Calculated properties

We ran PBE on a sheet of SnCdSe2 and found that its calculated direct band gap is 1.125 eV.
When BaSrZr2O6 (space group Fm-3m, no. 225) (shear strain of +3.38% between the [110] and [001] directions) is calculated with HSE06@PBE, the calculated direct band gap is 4.993 eV.
When BaSe (Fm-3m) is measured, the smallest direct gap is 3.66 eV (NaCl type, single crystal, 2 K, direct gap at X point). When NaCl-type BaSe is calculated with GW (G0W0@PBE), the calculated direct band gap is 3.435 eV.
In the lab, LiCoF4 (P21/c) shows an ordered moment of 3.62 μB (for Co, at 2 K, by neutron diffraction, on a powder). We ran HSEsol on LiCoF4 (space group P21/c, no. 14) (antiferromagnetic order between adjacent (001) planes) and found that its calculated direct band gap is 4.101 eV and its largest atomic spin magnetic moment is 3.287 Bohr magnetons.
As measured, unstrained Sc2Se3 (Fddd) has a band gap of 2.13 eV. When Sc2Se3 (space group Pnma, no. 62) (+2% (100) biaxial strain) is calculated with revTPSS, the calculated direct band gap is 0.356 eV.
As measured, unstrained WSe2 (P63/mmc) has a smallest direct gap of 1.62 eV (spectroscopic ellipsometry). We ran GW (G0W0@PBE) on 2H-WSe2 (space group P63/mmc) (-3% biaxial strain in the (0001) plane) and found that its calculated direct band gap is 1.991 eV.
We ran PBE0@PBE on a sheet of SnI2 and found that its calculated direct band gap is 3.771 eV.
When Mo4SeTe7 (space group Pm, no. 6) (-1.6% (001) biaxial strain) is calculated with SCAN, the calculated direct band gap is 0.800 eV.
When K2TaNbO6 (space group R3m, no. 160) (pressurized to 4 GPa) is calculated with PBE, the calculated direct band gap is 2.120 eV.
We ran PBEsol on a nanosheet of Sb4Se3Te3 (+0.75% uniaxial strain along the shortest lattice vector) and found that its calculated direct band gap is 0.867 eV.
When Zn2Sc2AlGaO8 (space group Pm, no. 6) is calculated with r²SCAN, the calculated direct band gap is 3.339 eV.
When Ge2Si (space group P-3m1) is calculated with HSE06, the calculated direct band gap is 0.926 eV.
When WMoSe3Te (space group P3m1, no. 156) (+1.6% (0001) biaxial strain) is calculated with HSE06@PBE, the calculated direct band gap is 1.337 eV.
In experiments on GaN (P63mc), the band gap is 3.34 eV. When hexagonal GaN is calculated with r2SCAN+D3(BJ)-ATM, the calculated direct band gap is 2.395 eV.
We ran PBEsol on Hf2Ge3O10 (space group C2/m) and found that its calculated direct band gap is 1.620 eV.
As measured, PbS0.5Se0.5 (alloy, Fm-3m) has a band gap of 0.33 eV (300 K). When Pb2SSe (space group Pmm2, no. 25) is calculated with GW (G0W0@PBE), the calculated direct band gap is 0.910 eV.
We ran LDA on SnSi2O6 (space group C2, no. 5) (+0.5% uniaxial strain parallel to [100]) and found that its calculated direct band gap is 3.232 eV.
When Y3TaO7 (space group C2221, no. 20) (+1% uniaxial strain parallel to [010]) is calculated with PBEsol, the calculated direct band gap is 3.724 eV.
When SiP2O7 (space group P63/m, no. 176) (+3% biaxial strain in (0001), no Poisson relaxation) is calculated with r²SCAN, the calculated direct band gap is 6.425 eV.
In the lab, SrO (NaCl structure, Fm-3m) at ambient pressure shows a smallest direct gap of 5.79 eV (2 K, at X). We ran r²SCAN on rock-salt SrO (space group Fm-3m, no. 225) (pressurized to 4 GPa) and found that its calculated direct band gap is 3.798 eV.
We ran GW (G0W0@PBE) on In4SeS3 (space group Pm, no. 6) and found that its calculated direct band gap is 2.025 eV.
When SnSSe (space group C2/m, no. 12) is calculated with PBE, the calculated direct band gap is 1.007 eV.
When LaAlO3 (perovskite, R-3c) is measured, the band gap is 5.6 eV. We ran PBE0@PBE on LaAlO3 (space group I4/mcm) and found that its calculated direct band gap is 6.059 eV.
We ran GW (G0W0@PBE) on Pb2ScTaO6 (space group P4/mmm, no. 123) and found that its calculated direct band gap is 2.874 eV.
When Na4GeO4 (space group P-1, no. 2) is calculated with PBE0@PBE, the calculated direct band gap is 5.459 eV.
We ran GW (G0W0@PBE) on Pb2HfTiS6 (space group Amm2) and found that its calculated direct band gap is 1.855 eV.
We ran LDA on PbSiC2 (space group P63mc, no. 186) and found that its calculated direct band gap is 0.894 eV.
When PbGeO2 (space group Cmc21) is calculated with mBJ, the calculated direct band gap is 2.557 eV.
Experiment gives unstrained SnO2 (rutile, P42/mnm) a band gap of 3.8 eV (powder, UV-vis-NIR diffuse reflectance). We ran PBEsol on rutile SnO2 (space group P42/mnm) (-2% uniaxial strain along [001]) and found that its calculated direct band gap is 1.013 eV.
When Li3AgC2O6 (space group C2/m, no. 12) (pressurized to 12 GPa) is calculated with r2SCAN0, the calculated direct band gap is 5.250 eV.
When Al3B3N5P (space group Amm2, no. 38) is calculated with PBEsol, the calculated direct band gap is 1.428 eV.
When LiHS (space group Pcca, no. 54) is calculated with HSE06@PBE, the calculated direct band gap is 4.589 eV.